[DFT-r2SCAN] Sc₅IrGa₂ (No. 139): volume = 19 Å³ per atom
[DFT-r2SCAN] InScZnO4 (R3m), +2% biaxial strain in the (0001) plane (remark: doubtful): hole mass (harmonic mean over directions) = 2.664 m_e
[DFT-PBEsol] SiGe4C3 (I-42m): calculated smallest direct gap = 0.325 eV
[PET-OMat-S (machine-learned potential)] WPBi (I4/mmm) (remark: doubtful: it includes the strain energy of another functional's geometry): formation energy = 0.0 eV per atom
[rVV10] Mn₃FePd₄ (No. 123) (remark: not the ground state): net magnetic moment = 2.1 μB per atom
[rev-vdW-DF2] SnPt₃S₈ (No. 12), under biaxial strain of -2.4% in the (100) plane (remark: doubtful): hole mass (harmonic mean over directions) = 0.800 m_e
[DFT-PBEsol] La₂CuN₃ (No. 71), (100) biaxial strain, ε_∥ = +2.4%, ε_⊥ = 0: density of states within about 0.2 eV of the Fermi level = 0.693 states/eV per atom, largest spin moment on one atom = 0.098 μB, energy relative to the unstrained cell = 18.52 meV/atom, mean in-plane stress, positive in tension = 7.926 GPa
[mBEEF] MoTlOCl4 (C2): net magnetic moment = 0.1 μB per atom
[DFT-r2SCAN] ScPdNiGa (No. 216): density = 7.851 g/cm³, mean distance to the nearest neighbour = 2.679 Å, lattice constant a = 6.186 Å, mean distance from the Sc site to its 8 nearest neighbours = 2.679 Å
[DFT-HSE06] Ti₄VSe₈ (No. 12): largest spin moment on one atom = 2.226 μB
[SevenNet-l3i5 (machine-learned potential)] Co₄Pd₃Ni₃ (No. 156): elastic constant C44 = 44.27 GPa, Poisson's ratio (Hill average) = 0.355, longitudinal speed of sound in a polycrystal = 5.354 km/s, transverse speed of sound in a polycrystal = 2.537 km/s, elastic Debye temperature = 366.3 K
[optB88-vdW] Nb₈Au (No. 139): density of states within about 0.2 eV of the Fermi level = 0.909 states/eV per atom
[rSCAN] Al₆P₄SbAs (No. 21): hole mass (harmonic mean over directions) = 0.316 m_e
[r²SCAN+rVV10] massicot (lead(II) oxide), under 2 GPa: volume = 18 Å³ per atom [measured: PbO (Pbcm) at ambient pressure: volume = 19.08 Å³/atom (diffraction)]
[DFT-r2SCAN] Al₂SSeTe (No. 1), P1 site ordering, fraction of unlike pairs = 52%: volume = 27 Å³ per atom
[DFT-PBEsol] Na₂CdBr₄ (No. 65): transverse speed of sound in a polycrystal = 1.520 km/s, elastic Debye temperature = 163.7 K
[DFT-HSE06] ZrTa₂C (No. 65): calculated band gap = 0.0 eV
[DFT-PBEsol] Be₃HgZn₃Se₇ (No. 160): volume = 21 Å³ per atom
[DFT-r2SCAN] Co₂Pt₂CuRu₂ (No. 6): formation energy = 0.1 eV per atom
[vdW-DF-cx] V₃RhPt₄ (No. 38), under 16 GPa: density of states within about 0.2 eV of the Fermi level = 0.961 states/eV per atom
[DFT-r2SCAN] Hf₂Pt₂Co₂ZnGa (No. 115), under uniaxial strain of +2.25% in the [110] direction, other dimensions fixed: net magnetic moment = 0.4 μB per atom
[HISS] C₁₀H₈N₆ (No. 4), under 1.5 GPa: calculated smallest direct gap = 5.287 eV
[DFT-r2SCAN] Ca₂ScAgS₄ (No. 10): hole mass (harmonic mean over directions) = 0.605 m_e
[DFT-r2SCAN] Fe₅Co₆In (No. 71), under biaxial strain of +1.6% in the (001) plane: calculated band gap = 0.0 eV